DFT results

Sr2H3Br (space group P-3m1) | r2SCAN | electronic permittivity: 3.89 | lowest optical vibration at Γ: 87 cm⁻¹ | highest vibration at Γ, with the longitudinal shift: 1088 cm⁻¹ | mean frequency of the polar vibrations: 158 cm⁻¹
orthorhombic perovskite SZO (space group Pnma) | r2SCAN+rVV10 | net moment: 0.00 μB per atom
BaMg3In2 (space group P6/mmm), wavelength: 250, thickness: 10 | PBEsol | least plasma energy over polarisations: 4.11 eV | ratio of the second-greatest to the greatest of the three principal plasma energies: 0.76 | reflectance at 250 nm: 67 % | plasmonic quality −ε1/ε2 at 250 nm: 1.76 | lightness L*: 83 | redness a*: 2
PbRuC4N4 (space group P21) | r2SCAN | electronic permittivity: 3.67
YKTe2 (space group R-3m) | HSE06 | calculated band gap: 2.02 eV
BiSeCl (bismuth selenochloride) (space group Pnma) | r2SCAN+rVV10 | energy of formation: -0.82 eV per atom
LiAlCl4 (lithium aluminum chloride) (space group I-4) | r2SCAN+rVV10 | energy of formation: -1.95 eV per atom
Ba3CaPt (space group R3m) | r2SCAN | volume: 50.0 Å³ per atom
KC8 (potassium graphite) (space group Fmmm) | r2SCAN | highest vibration at Γ, without the longitudinal shift: 1368 cm⁻¹ | lowest optical vibration: 74 cm⁻¹ | root-mean-square frequency of the vibrations: 921 cm⁻¹ [measured: KC8 (stage-1 graphite intercalation compound, Fddd): highest zone-centre phonon = 1510 cm⁻¹ (300 K, Raman spectroscopy)]
BaAuSn3 (space group I4mm) | PBEsol | phonon-limited resistivity at 300 K along the best direction: 14.84 μΩ cm | ratio of the highest to the lowest resistivity by direction: 5.30 | phonon-limited resistivity at 77 K by Ziman's formula: 4.35 μΩ cm | rise of the phonon-limited resistivity with temperature at 300 K: 0.34 % per K | Drude lifetime of the electrons at 300 K: 12.3 fs | plasma energy in PBEsol: 4.43 eV
PtK2P2 (space group Cmcm), gap: HSE06, wavelength: 589, thickness: 500 | r2SCAN+rVV10 with independent particles and HSE06's gap, where absorption reaches 1 per μm (remark: by direct transitions alone, 0.19 eV above the indirect gap) | photon energy at which absorption reaches 1 per μm: 1.36 eV
Tl3VO4 (space group Imm2) | r2SCAN | mean electron mass: 1.07 electron masses
Cd(SeCN)2 (space group P21/c) | HSE06 | calculated band gap: 3.70 eV
Mg2NaSe2Cl (space group Cmc21) | r2SCAN | energy of formation: -1.64 eV per atom
Zr2HfI2Br4 (space group Cm) | HSE06 | calculated band gap: 0.99 eV
In3LuSr2O8 (space group Pmn21) | the Wannier-Mott model (on r2SCAN's masses and permittivity) (remark: by the Wannier-Mott model) | calculated binding energy of the exciton that the optical gap counts: 0.23 eV